First-principles data

Task: estimate the DFT-PBE result for 2H-ZnS.
Answer: orientationally averaged effective hole mass (harmonic average) 0.436 m0
Measurements on it find a hole mass of 0.49 m_e (in the basal plane, top).

Task: estimate the WC result for cubic K<sub>2</sub>Sn<sub>2</sub>O<sub>3</sub> ((111)-plane biaxial strain: +1.6%, cell clamped out of plane).
Answer: orientationally averaged effective hole mass (harmonic average) 0.202 m0, elastic strain energy 2.084 meV atom⁻¹ and average in-plane stress (tensile positive) 0.998 GPa

Task: estimate the mBJ result for CdSnO<sub>3</sub> (space group C2/m, #12) (remark: doubtful).
Answer: orientationally averaged effective hole mass (harmonic average) 2.551 m0

Q: What does DFT-r2SCAN give for Ba<sub>3</sub>HfTi<sub>2</sub>O<sub>9</sub> (space group Pmm2, #25) ((100) biaxial strain, ε = +1.2%) (remark: doubtful)?
A: The orientationally averaged effective hole mass (harmonic average) is 1.360 m0.

Q: What does DFT (LDA) give for LiZnSb (space group P63mc) (+2.4% uniaxial strain along [010]) (remark: doubtful: the gap is so narrow that the bands may be inverted)?
A: The orientationally averaged effective hole mass (harmonic average) is 0.150 m0.

Q: What does GFN1-xTB (tight binding) give for ordered Sn<sub>0.125</sub>Si<sub>0.875</sub>C (space group R3m, #160)?
A: The orientationally averaged effective hole mass (harmonic average) is 1.722 m0.

Q: What does PW91 give for SrSnTi<sub>2</sub>O<sub>6</sub> (space group P4mm, #99) (remark: doubtful)?
A: The orientationally averaged effective hole mass (harmonic average) is 0.754 m0.

Q: What does rev-vdW-DF2 give for WMo3SeTe7 (space group P3m1) (+1.5% biaxial strain in the (0001) plane) (remark: doubtful: the gap is so narrow that the bands may be inverted)?
A: The orientationally averaged effective hole mass (harmonic average) is 1.103 m0.

Task: estimate the DFT-PBEsol result for BePbSSe (space group P3m1, #156).
Answer: orientationally averaged effective hole mass (harmonic average) 0.424 m0

Task: estimate the DFT-PBEsol result for Sc2InAl3N6 (space group Cm) (-1.5% biaxial strain in the (001) plane).
Answer: orientationally averaged effective hole mass (harmonic average) 0.860 m0, elastic strain energy 6.573 meV atom⁻¹ and average in-plane stress (tensile positive) -6.869 GPa

Q: What does DFT-PBEsol give for ScPb<sub>2</sub>NbO<sub>6</sub> (space group Pmm2, #25) (uniaxial strain ∥ [010]: +1.6%) (remark: doubtful)?
A: The orientationally averaged effective hole mass (harmonic average) is 0.525 m0.

Task: estimate the DFT-r2SCAN result for GaB<sub>2</sub>AsSb<sub>2</sub> (space group Imm2, #44).
Answer: orientationally averaged effective hole mass (harmonic average) 0.162 m0

Q: What does r2SCAN+rVV10 give for HfGeTi<sub>2</sub>O<sub>8</sub> (space group Pmm2, #25)?
A: The orientationally averaged effective hole mass (harmonic average) is 2.170 m0.

Q: What does DFT-PBE give for Nb<sub>2</sub>O<sub>5</sub> (space group P2/m, #10) (uniaxial strain ∥ [010]: -1%)?
A: The orientationally averaged effective hole mass (harmonic average) is 1.905 m0, the elastic strain energy is 1.571 meV atom⁻¹ and the uniaxial normal stress (compression negative) is -3.586 GPa.

Q: What does PBE+D4 give for LaLuAl2O6 (space group I-42m) (-1% biaxial strain in the (001) plane)?
A: The orientationally averaged effective hole mass (harmonic average) is 0.975 m0.

Task: estimate the r2SCAN+D3(BJ) result for Se (space group P3121) (+1% uniaxial strain along [0001]) (remark: doubtful: it relaxed to a cell whose proportions differ from the given one's by over 8%).
Answer: orientationally averaged effective hole mass (harmonic average) 0.381 m0, elastic strain energy 0.522 meV atom⁻¹ and uniaxial normal stress (compression negative) 0.619 GPa
As measured, unstrained Se (trigonal, P3121) has a hole mass of 1.4 m_e (density-of-states).